First-principles data

Compound & Space group & Theory & Remark & Result & experimental value \\
\hline
Ga2GeSiS2 & P21/m & a calculation of effective masses (r2SCAN on HSE06's structure, without spin-orbit coupling) & or more & m$_{h}$* along the heaviest direction 50 m_0 & - \\
LiO$_{8}$Sb$_{3}$ & P2$_{1}$/c & DFT (r2SCAN) & - & m$_{h}$* along the heaviest direction 2.15 m_0; VB1–VB2 splitting at the VBM 0.46 eV; minimum interband spacing to the next-higher band over near-edge electron states 1.77 eV; smallest separation ΔE$_{min}$ to the next band for near-edge hole states 0.18 eV; magnitude of the exchange splitting of the conduction band edge 0.00 eV; magnitude of the exchange splitting of the valence band edge 0.00 eV & - \\
CsCuTe & P63/mmc & r2SCAN+rVV10 & - & m$_{h}$* along the heaviest direction 7.28 m_0; VB1–VB2 splitting at the VBM 0.00 eV; minimum interband spacing to the next-higher band over near-edge electron states 0.47 eV; smallest separation ΔE$_{min}$ to the next band for near-edge hole states 0.00 eV & - \\
α-CsI$_{3}$Pb & - & r2SCAN+rVV10 & - & m$_{h}$* along the heaviest direction 0.15 m_0; VB1–VB2 splitting at the VBM 1.09 eV; minimum interband spacing to the next-higher band over near-edge electron states 0.00 eV; smallest separation ΔE$_{min}$ to the next band for near-edge hole states 0.99 eV; magnitude of the exchange splitting of the conduction band edge 0.00 eV; magnitude of the exchange splitting of the valence band edge 0.00 eV & - \\
S$_{3}$SbTl$_{3}$ & R3m & DFT (r2SCAN) & - & m$_{h}$* along the heaviest direction 0.98 m_0; VB1–VB2 splitting at the VBM 0.37 eV; minimum interband spacing to the next-higher band over near-edge electron states 1.33 eV; smallest separation ΔE$_{min}$ to the next band for near-edge hole states 0.10 eV & hole mass = 0.88 m_e (heavy holes, 10 K, from exciton line shapes in wavelength-modulated reflection) \\
Ac$_{3}$AlO$_{6}$ & Cmc2$_{1}$ & DFT (r2SCAN) & - & m$_{h}$* along the heaviest direction 3.87 m_0; VB1–VB2 splitting at the VBM 0.19 eV; minimum interband spacing to the next-higher band over near-edge electron states 0.95 eV; smallest separation ΔE$_{min}$ to the next band for near-edge hole states 0.00 eV; magnitude of the exchange splitting of the conduction band edge 0.00 eV; magnitude of the exchange splitting of the valence band edge 0.00 eV & - \\
AgFe$_{2}$GaTe$_{4}$ & I$\bar{4}$2m & r2SCAN+rVV10 & - & m$_{h}$* along the heaviest direction 5.60 m_0; VB1–VB2 splitting at the VBM 0.12 eV; minimum interband spacing to the next-higher band over near-edge electron states 0.07 eV; smallest separation ΔE$_{min}$ to the next band for near-edge hole states 0.00 eV & - \\
AgBr$_{3}$Rb$_{2}$ & Pnma & r2SCAN+rVV10 & or more & m$_{h}$* along the heaviest direction 50 m_0 & - \\